Calculated properties

Formula & Space group & Theory & Heat of formation [eV atom⁻¹] & measured \\
\hline
tetragonal TlCu2Te2 & I4/mmm, No. 139 & r²SCAN+rVV10 & -0.2 & formation enthalpy -92.1 kJ/mol (at 298 K, by electromotive force measurements) \\